According to PW91, a neutral missing In atom in InGa2N3 (indium gallium nitride) (I-4m2) (vs. pure elements, 30 atoms/cell) (remark: doubtful: it includes the strain energy of another functional's geometry) has a formation energy of 5.49 eV.
According to LDA, orthorhombic nickel monogermanide(001) surface (Pnma) (d_slab = 5.8 Å) has a density of states within about 0.2 eV of the Fermi level of 0.517 states/eV per atom.
At the r2SCAN level, NbSiC2(11-20) surface (R3m) (d_slab = 9.6 Å) shows a mean distance to the nearest neighbour of 1.907 Å, a distance between the film's outermost nuclei of 8.152 Å and a shortest distance between two atoms of 1.802 Å.
At the r2SCAN+D3(BJ) level, CdSnTe3 (cadmium tin telluride) (R3m) shows a density of states within about 0.4 eV of the Fermi level of 0.500 states/eV per atom.
According to PBE+D3(BJ), β-gallium sesquiselenide has a volume of 24.7 Å³ per atom. Measurements on it find a volume of 24.56 Å³/atom (diffraction).
At the PBE level, silver sesquioxide(010) surface (Fdd2) (d_slab = 12.9 Å) shows a surface energy of 0.98 J/m².
According to LDA, Ru2Pt intermetallic (Immm) has a density of states within about 0.2 eV of the Fermi level of 0.847 states/eV per atom and a mean Fermi velocity of 4.673 10⁵ m/s.
According to r2SCAN+D3(BJ), a sheet of HfPtS4 (C2/m) (1 layer) has a mean distance to the nearest neighbour of 2.438 Å, a height between the outermost atoms of 2.923 Å, a lattice constant a of 3.581 Å and a lattice constant b of 5.940 Å.
At the PBE+D3(BJ) level, a free-standing 2D crystal of In5GaSe6 (indium gallium selenide) (remark: doubtful) shows an electron affinity of 4.18 eV.
At the SevenNet-l3i5 (machine-learned potential) level, CoPtSi4 (cobalt platinum silicide) (R-3m) (remark: without LO-TO splitting) shows a highest zone-center phonon frequency of 380 cm⁻¹.
At the WC level, the (010) surface of AuCuSb (gold copper antimonide) (Pmm2) (d_slab = 14.7 Å) shows a density of states within about 0.2 eV of the Fermi level of 0.331 states/eV per atom.
At the GFN1-xTB (tight binding) level, a Bi dopant on a S site (next to 3 Nb) in NbWS4 (niobium tungsten sulfide) (P-6m2) (1 of 16 replaced) shows a density of states within about 0.4 eV of the Fermi level of 0.538 states/eV per atom.